Calculated properties

Crystal; Space group; Case; experiment; Functional; Remark; Result
CdSiAsP; I212121; -; -; HSE06; -; "calculated least direct gap 1.85 eV; calculated band gap with spin-orbit coupling 1.83 eV"
AlLa2S; Cmcm; -; -; r2SCAN; -; volume 28 Å³ per atom
aluminum tetraoxycarbide (Al4CO4); Cmc2_1; -; volume = 12.46 Å³/atom (diffraction); r2SCAN+rVV10; -; volume 12 Å³ per atom
AgSn2Sb3; Immm; -; -; r2SCAN; -; formation energy 0.1 eV per atom
tetragonal barium titanium oxide(210) slab; -; against: Si; -; band alignment (HSE06, as a correction to r2SCAN+rVV10); -; "barrier for electrons from silicon by HSE06 at the most stable face 1.69 eV; barrier for holes from silicon by HSE06 at the most stable face 0.50 eV; limiting barrier from silicon by HSE06 0.50 eV"
Sc3Zr2N4; C2/m; -; -; r2SCAN; -; volume 13 Å³ per atom
orthorhombic ZnSiN2; Pna21; neutral Zn vacancy; -; r2SCAN+rVV10; -; change of the net moment by a vacancy 2 μB
BeHgTe2(110) slab; I-42d; -; -; band alignment in G0W0 (on r2SCAN's bands); -; "ionisation energy by G0W0 5.99 eV; electron affinity by G0W0 3.90 eV"
CaMn2O4(100) slab; Pbcm; -; -; r2SCAN+U; -; adsorption energy of NH3 on a metal or metalloid ion -0.83 eV
Ag4MgSc3(11-23) slab; R-3m; -; -; r2SCAN; -; work function 3.5 eV
manganese metagermanate (MnGeO3); C2/c; -; MnGeO3 (Pbca): volume = 12.07 Å³/atom (diffraction); r2SCAN+U; -; volume 12 Å³ per atom
LaLiPd2; Pmmn; -; -; r2SCAN; -; formation energy -0.6 eV per atom
CaBe2P2; P-3m1; -; -; DD-r2SCANH; -; excess of the least direct gap over the band gap by DD-r2SCANH 0.78 eV
O30PbV12; P1; -; -; r2SCAN+U; -; bulk modulus 71 GPa
IrLa4O7; C2/m; -; -; r2SCAN; the magnetic order is undecided; magnetic moment 0.0 μB per atom
Ba3PdZn2; Pnma; -; -; r2SCAN; -; "shear modulus 5 GPa; Young's modulus 15 GPa"
LiNbO3-type zinc metastannate(0001) slab; -; -; -; r2SCAN; may be polar; surface energy 1.6 J/m²
Ba3In2O5Te; P4/mmm; -; -; HSE06; -; "calculated least direct gap 0.69 eV; calculated band gap with spin-orbit coupling 0.40 eV; density 6.51 g/cm³; energy above competing phases 1 meV/atom"
Mn3O12P3Sr; Imma; -; volume = 12.40 Å³/atom (296 K, diffraction); r2SCAN+U; -; volume 13 Å³ per atom
alpha-zirconium monosilicide; -; -; volume = 17.41 Å³/atom (diffraction); r2SCAN; -; volume 18 Å³ per atom
tin tetrahydride (SnH4); C2/c; (11-2) face; -; r2SCAN+rVV10; -; surface energy 0.1 J/m²
Pd8Ge2As; C2/m; (100) surface; -; the study of adsorption in the RPA (on RPBE's orbitals and structures); -; "energy of CO on one atom less that at its best other site, in the RPA 0.06 eV; energy of H on one atom less that at its best other site, in the RPA 0.30 eV"
Cd4BeTe5; I-4; -; -; r2SCAN; -; energy of the cheapest swap of two unlike atoms 0.25 eV
Hf3Ni4Si4; Immm; -; -; r2SCAN; -; magnetic moment 0.0 μB per atom
CaCd7O8; P-6m2; -; -; HSE06; -; magnetic moment 0.0 μB per atom
O4Sn2Ti(001) slab; P4_2/mbc; -; -; r2SCAN+rVV10; about 0.6 eV less on a face of like energy; "semilocal ionisation energy 5.34 eV; semilocal electron affinity 4.13 eV"
Ba4N4V(011) slab; P-1; -; -; r2SCAN+rVV10; -; work function 2.4 eV
HfMoN(110) slab; P4/nmm; slab: large; -; RPBE; -; adsorption energy of H by RPBE -0.663 eV
GaInO5Zn2; P6_3/mmc; -; -; r2SCAN+rVV10; -; magnetic moment 0.0 μB per atom
LaMnO6Sb; P312; -; -; r2SCAN+U; -; "density 5.74 g/cm³; energy above competing phases -44 meV/atom"
AsCuGeS; R3m; -; -; the study of doping limits (r2SCAN, against HSE06's band edges); -; "n-type doping limit below the conduction-band bottom -0.47 eV; p-type doping limit above the valence-band top -0.78 eV"
BN3Zr4(101) slab; Cmcm; -; -; r2SCAN; -; work function 2.6 eV